Calculated properties

Calculations on an isolated sheet of ordered PtSe<sub>1.75</sub>Te<sub>0.25</sub> (Cm) (1-layer slab) with PBE+D3(BJ) (remark: doubtful) yield an ionization potential of 4.91 eV.

Calculations on a neutral vacant scandium site in ScAl<sub>3</sub>O<sub>6</sub> (R3) (simulation box of 40 atoms) with DFT (PBEsol) yield a total magnetization of the cell of 3 μ_B and a maximum local spin moment of 0.284 μ_B.

Calculations on a sheet of InGaO2 (P3m1) (1 layer) with PBE+D3(BJ) yield a mean distance to the closest neighbouring atom of 1.985 Å, a geometric thickness (center to center of the outermost atoms) of 3.858 Å and a lattice parameter a of 3.202 Å.

With PBE+D3(BJ), we obtain for arsenic at the antimony position (site 1 of 3) in BiSbTe<sub>2</sub> (P3m1) (substituted fraction x = 1/9) (remark: doubtful) a substitution energy E<sub>sub</sub> of 0.11 eV.

With optB88-vdW, we obtain for an isolated sheet of W<sub>3</sub>MoS<sub>6</sub>Se<sub>2</sub> (Cm) (2 ML) (remark: doubtful) an electron affinity of 4.03 eV.

Calculations on Sr-åkermanite (Sr<sub>2</sub>MgSi<sub>2</sub>O<sub>7</sub>) (P-42<sub>1</sub>m) with SevenNet-l3i5 (machine-learned potential) yield a volume of 14.3 Å³ per atom. Measurements on Sr2MgSi2O7 (P-421m) find a volume of 13.81 Å³/atom (293 K, diffraction).

With PBE+D3(BJ), we obtain for the wurtzite GaAs(10-10) surface (6.9-Å-thick slab) an ionization potential of 4.96 eV. Measurements on GaAs (F-43m) find an ionisation energy of 5.47 eV (vacuum-cleaved surface).

With DFT (PBEsol), we obtain for the alpha-Sr<sub>2</sub>VO<sub>4</sub>(001) surface (12.6-Å-thick slab) a work function φ of 1.82 eV.

With DFT (PBEsol), we obtain for a neutral vacant tantalum site in AlB2-type TaB<sub>2</sub> (simulation box of 24 atoms) a density of states N(E) averaged over approximately E<sub>F</sub> ± 0.4 eV of 0.220 states/eV per atom.

Calculations on the WMoGe<sub>2</sub>Si<sub>2</sub>(100) surface (Cmmm) (7.0-Å-thick slab) with r2SCAN meta-GGA yield a density of states N(E) averaged over approximately E<sub>F</sub> ± 0.2 eV of 0.606 states/eV per atom.

With DFT (PBE), we obtain for the ordered GaP<sub>0.4</sub>As<sub>0.6</sub>(100) surface (Imm2) (3.9-Å-thick slab) a calculated lowest direct band-gap energy E<sub>dir</sub> of 1.740 eV. Experimentally, bulk GaP0.4As0.6 (alloy, F-43m) has a band gap of 1.91 eV (300 K).

Calculations on TeSe<sub>11</sub> (C2) with r2SCAN+rVV10 yield a calculated VBM–CBM gap of 0.92 eV.

With DFT (PBE), we obtain for the pyrite-type NiAs<sub>2</sub>(001) surface (Pa-3) (8.7-Å-thick slab) a surface formation energy of 0.67 J/m2.

With PBE+D3(BJ), we obtain for neutral interstitial fluorine in ordered In<sub>0.5</sub>Ga<sub>0.5</sub>Se (P-6m2) (32-atom supercell, elemental reference states) a ΔE<sub>f</sub> of -2.37 eV.

With r2SCAN+rVV10, we obtain for an isolated sheet of SnGeBi<sub>4</sub>Te<sub>8</sub> (C2/m) (1-layer slab) a calculated lowest direct band-gap energy E<sub>dir</sub> of 1.148 eV.

With DFT (PBEsol), we obtain for a (001) film of NiSi (about 9 Å thick, with Ru for the outermost Ni) a work function φ of 4.53 eV.